Computed values

Formula & Space group & Case & Theory & Remark & Result & measured \\
\hline
tetragonal LiMn2GaO4 & I-42m & - & HSE06 & not the ground state; without LO-TO splitting & highest-frequency Γ mode without LO–TO splitting 645 cm⁻¹ & - \\
orthorhombic Si2CN4 & Aea2 & +1.5% shear strain between [001] and [100] & G0W0+BSE & - & binding energy of the lowest Q = 0 exciton 1.551 eV; 589 nm refractive index with excitonic contributions included 1.850 & - \\
monoclinic Cd4MgBeS2Se4 & Cm & - & DD-RSH-CAM & - & computed energy gap 2.29 eV & - \\
rhombohedral Cd2Mg2S3Se & R3m & - & evGW0@r2SCAN & - & computed minimum direct energy gap 3.146 eV & - \\
orthorhombic CaO2 (calcium peroxide) & Cmcm & -1.5% biaxial strain in the (001) plane & HSE06 & - & computed minimum direct energy gap 5.161 eV; strain energy per atom 3.752 meV per atom; direction-averaged in-plane stress σ_ip (positive for tension) -2.533 GPa & - \\
kesterite CuAgZnSnS4 & - & - & PET-MAD-S 1.6 (machine-learned potential) & - & lowest Γ-point phonon frequency excluding acoustic modes (imaginary reported as negative) 52.56 cm⁻¹ & - \\
cubic ZrRuRhGa & F-43m & - & HSE06 & - & B_0 212 GPa & - \\
orthorhombic NbCoMo4 & Cmm2 & +0.8% biaxial strain in the (001) plane & r2SCAN & - & density of states within about 0.2 eV of the Fermi energy 0.734 states/eV per atom; strain energy per atom 2.402 meV per atom; direction-averaged in-plane stress σ_ip (positive for tension) 3.084 GPa & - \\
tetragonal BaY2ZnSe5 & I4/mcm & - & PBEsol & - & mean atomic volume 24.3 Å³ per atom & - \\
trigonal Pb5SnTe6 & P-3m1 & - & PET-MAD-S 1.6 (machine-learned potential) & - & mean atomic volume 34.7 Å³ per atom & - \\
monoclinic Ti2TaNbCu8 & C2/m & -1% biaxial strain in the (010) plane & PBEsol & - & lowest Γ-point phonon frequency excluding acoustic modes (imaginary reported as negative) 84.89 cm⁻¹ & - \\
Hf4AuGa & I422 & - & vdW-DF3-opt2 & - & formation energy per atom -0.35 eV/atom & - \\
Pd3Ge2 & P-3m1 & - & PET-MAD-S 1.6 (machine-learned potential) & - & mean atomic volume 16.7 Å³ per atom & - \\
CuGa3P2S2 & P-4m2 & - & PBEsol & without LO-TO splitting & highest-frequency Γ mode without LO–TO splitting 383 cm⁻¹ & - \\
rutile vanadium dioxide & P4_2/mnm & +2% uniaxial strain along [110] & PBEsol & - & lowest Γ-point phonon frequency excluding acoustic modes (imaginary reported as negative) -225.2 cm⁻¹ & - \\
orthorhombic HGaO2 & Cmc2_1 & - & r2SCAN+rVV10 & - & maximum zone-centre phonon frequency ω_max of the modelled cell 3191 cm⁻¹ & - \\
tetragonal SrCaO2 & I4_1/amd & -1.5% uniaxial strain along [110] & r2SCAN+D3(BJ)-ATM & - & ε(0) 18.3 & - \\
orthorhombic Ca2SnO4 (calcium orthostannate) & Pbam & +1.5% biaxial strain in the (001) plane & r2SCAN & - & mean atomic volume 13.3 Å³ per atom & unstrained Ca2SnO4 (Pbam): volume = 13.02 Å³/atom (diffraction) \\
Ti2AlN MAX phase & - & -1% uniaxial strain along [1-100] & r2SCAN & - & mean atomic volume 13.0 Å³ per atom & - \\
β-GaS & P63/mmc & +2.25% shear strain between [1-100] and [11-20] & rVV10 & - & lowest Γ-point phonon frequency excluding acoustic modes (imaginary reported as negative) 23.62 cm⁻¹ & - \\
Ni3Al & Fm-3m & - & HSE06 & - & mean atomic volume 11.0 Å³ per atom & - \\
CsHgInBr6 & P312 & - & r2SCAN & doubtful & m_h* (harmonic average over directions) 3.665 m₀ & - \\
tetragonal MgAgAs & P4/nmm & - & PET-MAD-S 1.6 (machine-learned potential) & - & mean atomic volume 18.9 Å³ per atom & MgAgAs (F-43m): volume = 20.25 Å³/atom (diffraction) \\
Zr2NbAuN & P4/mmm & - & MACE-MPA-0 (machine-learned potential) & without LO-TO splitting & highest-frequency Γ mode without LO–TO splitting 440 cm⁻¹ & - \\
rhombohedral Sc5AlSb6 & R3 & - & MACE-MPA-0 (machine-learned potential) & - & formation energy per atom -0.55 eV/atom & - \\
rhombohedral CB4Cl6O & R3m & at 4.5 GPa & rVV10 & without LO-TO splitting & highest-frequency Γ mode without LO–TO splitting 2136 cm⁻¹ & - \\
rhombohedral YGaCO & R-3m & -4.5% uniaxial strain along [1-100], other dimensions held & r2SCAN & - & average nearest-neighbour interatomic distance 2.050 Å; minimum first-shell coordination distance d_min of O 1.910 Å; d_max from O to its first coordination shell 1.910 Å & - \\
orthorhombic WAu5 & Cmmm & - & PBEsol & - & density of states within about 0.2 eV of the Fermi energy 0.807 states/eV per atom; Voigt–Reuss–Hill shear modulus 40.52 GPa; E_VRH 113.7 GPa; VRH Poisson's ratio 0.403; longitudinal wave velocity of the polycrystalline aggregate 3.604 km/s; isotropic aggregate V_S 1.450 km/s & - \\
BaHfPb2O6 & P4mm & - & r2SCAN & doubtful: two programs disagree under PBEsol & m_h* (harmonic average over directions) 0.753 m₀ & - \\
orthorhombic HfZr4 & Immm & -2% biaxial strain in the (010) plane & r2SCAN & without LO-TO splitting & highest-frequency Γ mode without LO–TO splitting 174 cm⁻¹ & - \\
trigonal Ca2GeSe3 & P-3m1 & - & OFR2 & - & mean atomic volume 24.3 Å³ per atom & - \\
rhombohedral CaLa2ZrO6 & R-3 & - & SG4 & without LO-TO splitting & highest-frequency Γ mode without LO–TO splitting 662 cm⁻¹ & - \\